- FePI (Pmn21), -2% uniaxial strain along [010]: PBEsol+U volume 17 A^3/atom
- Al3 In3 Zr2 (P$\bar{4}$m2): DFT (LDA) volume 19 A^3/atom
- Mo1 W2 (P$\bar{3}$m1), -1.5% biaxial strain in the (0001) plane: DFT (PBEsol) volume 15 A^3/atom
- chalcopyrite ZnGeP2 (I-42d): DFT (LDA) volume 19 A^3/atom; vs experimental value: volume 20.05 Å³/atom (diffraction)